According to DFT (PBE), MnFe2Pd3 in P2/m has a cell volume per atom of 14.3 A^3/atom.

At the DFT (PBE) level, B2 NiAl in Pm-3m (remark: without LO-TO splitting) shows a top zone-centre optical mode of 290 cm⁻¹.

At the DFT (LDA) level, TlBiS2 in #166 shows a calculated E_gap of 0.00 eV. Experimentally, it has a band gap of 0.4 eV.

According to DFT (PBEsol), Zn4S3O in #8 ((010) in-plane biaxial strain of -2.4%) has a hole eff. mass (directional harmonic avg.) of 0.373 m_e, an elastic strain energy of 8.589 meV per atom and an average of the two in-plane principal stresses (tension taken as positive) of -3.206 GPa.

At the SevenNet-l3i5 (machine-learned potential) level, Sn6SiO8 in #186 (under biaxial strain of -2.4% in the (0001) plane, other dimensions fixed) shows an elastic strain energy of 6.160 meV per atom and an average of the two in-plane principal stresses (tension taken as positive) of -2.294 GPa.

At the MACE-MPA-0 (machine-learned potential) level, ZnAuScO4 in #160 shows a formation energy of -1.66 eV atom⁻¹.

According to GW (G₀W₀@PBE), wurtzite GaP in #186 ((0001) in-plane biaxial strain of -0.75%) has a calculated minimum direct energy gap of 2.272 eV. Experiment gives GaP (P63mc) a band gap of 2.19 eV (nanostructure, film, 10 K, photoluminescence excitation).

At the PET-MAD-S 1.6 (machine-learned potential) level, AuBeSb in P63mc shows a B0 of 70 GPa.

According to PET-OMAD-S (machine-learned potential), Be in #194 (12 GPa) has a lowest optical phonon frequency at Γ (imaginary shown as negative) of 497.1 cm⁻¹.

According to PET-MAD-S 1.6+D3(BJ) (machine-learned potential), LaScSi2O7 in #5 has a cell volume per atom of 12.6 A^3/atom.

At the hybrid DFT (HSE06) level, SnSi5C6 in #156 shows a calculated E_gap of 1.75 eV.

At the EAM (force field) level, W7Co in #229 shows a G_Hill of 139.4 GPa, a Young's modulus E in the Hill approximation of 356.6 GPa, an elastic tensor component C11 of 437.3 GPa, an elastic tensor component C12 of 185.4 GPa, an elastic tensor component C44 of 149.1 GPa and an isotropic Poisson ratio (VRH) of 0.279.

According to DFT (r2SCAN), Hg2CoF6 in #58 has a maximum site-projected spin moment of 2.780 μB.

According to HSE06@PBE, SiGeO4 in Cmmm has a calculated E_gap of 5.05 eV.

According to DFT (PBEsol), In2Ga3N5 in #160 ((0001) in-plane biaxial strain of +1%) has a cell volume per atom of 13.2 A^3/atom.

According to SevenNet-0 (machine-learned potential), Nb3Mo2CN4 in #38 ((001) in-plane biaxial strain of +1.5%) has a cell volume per atom of 11.0 A^3/atom.

According to PBE+D3(BJ), InBPSb in Pmm2 has an average DOS within approximately ±0.2 eV of the Fermi level of 0.447 states/eV per atom and an avg. Fermi velocity vF of 6.682 10⁵ m/s.

At the DFT (PBEsol) level, YHfZr3AlN2 in #156 (keeping the ScHfZr3AlN2 lattice) shows a density of states at the Fermi energy of 0.604 states/eV per atom.

At the DFT (PBEsol) level, NaLiB2Br8 in Amm2 shows a mass density of 3.031 g/cm3, a mean nearest-neighbour (NN) spacing of 2.141 angstrom, a lattice constant a of 10.93 angstrom, a b of 10.31 angstrom, a unit-cell edge length c of 6.715 angstrom and a mean first-shell distance ⟨R⟩ for the Br site of 2.025 angstrom.

At the DFT (LDA) level, InAlPAs in #160 ((0001) in-plane biaxial strain of -0.5%) (remark: without LO-TO splitting) shows a top zone-centre optical mode of 391 cm⁻¹.

According to optB88-vdW, Hf3VCN3 in #38 (FM state) has an average DOS within approximately ±0.4 eV of the Fermi level of 0.360 states/eV per atom, an electron spin polarization in an energy window around EF of 9.69 % and a maximum site-projected spin moment of 0.989 μB.

According to GFN1-xTB (tight binding), SnSi4C5 in #160 (-0.8% uniaxial strain parallel to [0001]) has an average electron effective mass of 0.62 m_e.

According to PET-MAD-S 1.6 (machine-learned potential), HfNbAlC in #164 (17% unlike-species pairs, P-3m1 ordering) has an elastic tensor component C44 of 129.3 GPa, an ω_max(Γ) of the simulation cell of 631.6 cm⁻¹ and an energy relative to the P-3m1 ordering with 0% unlike pairs of -9.880 meV per atom.

According to DFT (PBEsol), Fe3Co2O5 in R-3m (-1.5% uniaxial strain along [0001]) has a lattice constant a of 3.079 angstrom, a unit-cell edge length c of 34.21 angstrom, a mass density of 6.483 g/cm3, a mean nearest-neighbour (NN) spacing of 2.103 angstrom, a minimum first-shell distance around Co of 2.095 angstrom and a longest center-to-vertex distance in the Co coordination polyhedron of 2.111 angstrom.

At the GW (G₀W₀@PBEsol) level, wurtzite AlN (+2% uniaxial strain parallel to [0001]) shows a calculated minimum direct energy gap of 5.733 eV. As measured, unstrained AlN (2H, P63mc) has a band gap of 6.2 eV (direct).

According to DFT (PBE), 4H-ZnS in #186 has a formation energy of -0.85 eV atom⁻¹. When ZnS (cubic, F-43m) is measured, the formation enthalpy is -205.2 kJ/mol (298 K).

According to DFT (PBEsol), Al2SbBi in R3m has a lattice constant a of 4.419 angstrom, a unit-cell edge length c of 21.66 angstrom, a mass density of 5.231 g/cm3 and a mean nearest-neighbour (NN) spacing of 2.689 angstrom.

According to DFT (PBEsol), LiLuO2 in I41/amd has a lowest optical phonon frequency at Γ (imaginary shown as negative) of 126.1 cm⁻¹, a mean electronic dielectric constant ε∞ of 3.774, a static refractive index n(0) averaged over directions of 1.943 and a signed birefringence (nε − nω) of 0.021.

According to SevenNet-l3i5 (machine-learned potential), B2 AuZn in #221 has a formation energy of -0.22 eV atom⁻¹. Experiment gives it a formation enthalpy of -46.1 kJ/mol (298 K).

According to DFT (r2SCAN), α-quartz GeO2 (remark: doubtful: it includes the strain energy of another functional's geometry) has a formation energy of -1.75 eV atom⁻¹. As measured, it has a formation enthalpy of -550 kJ/mol (298 K, thermochemical tables).

At the DFT (PBE) level, Ta2TiC3 in #164 shows an average DOS within approximately ±0.2 eV of the Fermi level of 0.312 states/eV per atom, a direction-averaged Drude plasma frequency of 6.554 eV, an in-plane Drude plasma frequency of 6.508 eV, an unscreened plasma frequency along c of 6.646 eV, a ρ0λ averaged over transport directions of 8.857 10⁻¹⁶ Ω m² and an in-plane ρλ product of 8.944 10⁻¹⁶ Ω m².

At the DFT (PBE) level, AgAlSSe in #160 ((0001) in-plane biaxial strain of +1.5%) (remark: without LO-TO splitting) shows a top zone-centre optical mode of 496 cm⁻¹.